Calculated properties

Q: What does DFT-PBE give for cubic AgCs$_{2}$F$_{6}$Sc (Fm-3m, No. 225)?
A: The bulk elastic modulus is 43 GPa.

Task: estimate the GFN1-xTB (tight binding) result for rhombohedral HfN$_{4}$V$_{3}$ (R-3m, No. 166) (remark: doubtful: it relaxed to a cell whose proportions differ from the given one's by over 8%).
Answer: bulk elastic modulus 187 GPa

Q: What does DFT-PBEsol give for rhombohedral AuBe (R-3m, No. 166)?
A: The bulk elastic modulus is 152 GPa.

Task: estimate the PET-OMat-S (machine-learned potential) result for ZrTaGe2 (R-3m).
Answer: bulk elastic modulus 128 GPa

Task: estimate the DFT-r2SCAN result for SnS (Fm-3m) (on the lattice of SnSe).
Answer: bulk elastic modulus 36 GPa
In experiments on SnS (Pnma), the bulk modulus is 36.6 GPa (synchrotron powder XRD under pressure).

Task: estimate the MACE-MPA-0 (machine-learned potential) result for monoclinic HfO$_{4}$W (Pc, No. 7).
Answer: bulk elastic modulus 186 GPa

Q: What does MACE-MPA-0 (machine-learned potential) give for rhombohedral AlAs$_{3}$GaIn$_{2}$Sb (R3m, No. 160)?
A: The bulk elastic modulus is 51 GPa.

Q: What does PET-OMat-S (machine-learned potential) give for monoclinic As$_{2}$In$_{4}$PSb (Cm, No. 8)?
A: The bulk elastic modulus is 46 GPa.

Task: estimate the MACE-MPA-0 (machine-learned potential) result for monoclinic Al$_{5}$CoIr (Cm, No. 8).
Answer: bulk elastic modulus 119 GPa

Task: estimate the PET-OMat-S (machine-learned potential) result for orthorhombic Hg$_{3}$Mg$_{3}$Se$_{8}$Zn$_{2}$ (Cmm2, No. 35).
Answer: bulk elastic modulus 46 GPa

Q: What does MACE-MPA-0 (machine-learned potential) give for AuAgSb (P4/nmm)?
A: The bulk elastic modulus is 67 GPa.

Q: What does PET-MAD-S 1.6 (machine-learned potential) give for tetragonal AlIn$_{2}$Lu (P4/mmm, No. 123)?
A: The bulk elastic modulus is 65 GPa.

Q: What does MACE-MPA-0 (machine-learned potential) give for L12 FeNi$_{3}$ (lattice fixed to that of Ni$_{3}$Al)?
A: The bulk elastic modulus is 199 GPa.

Q: What does DFT (LDA) give for cubic dimagnesium germanide (lattice fixed to that of Mg$_{2}$Si)?
A: The bulk elastic modulus is 59 GPa.
In the lab, unstrained Mg2Ge (Fm-3m) shows a bulk modulus of 54.6 GPa (Voigt average from measured stiffnesses).

Task: estimate the DFT-PBE result for K2NiF4-type O$_{4}$Sr$_{2}$Zr (4 GPa).
Answer: bulk elastic modulus 136 GPa

Q: What does SevenNet-0+D3(BJ) (machine-learned potential) give for tetragonal GeHfO$_{8}$SiZr (I-4, No. 82)?
A: The bulk elastic modulus is 228 GPa.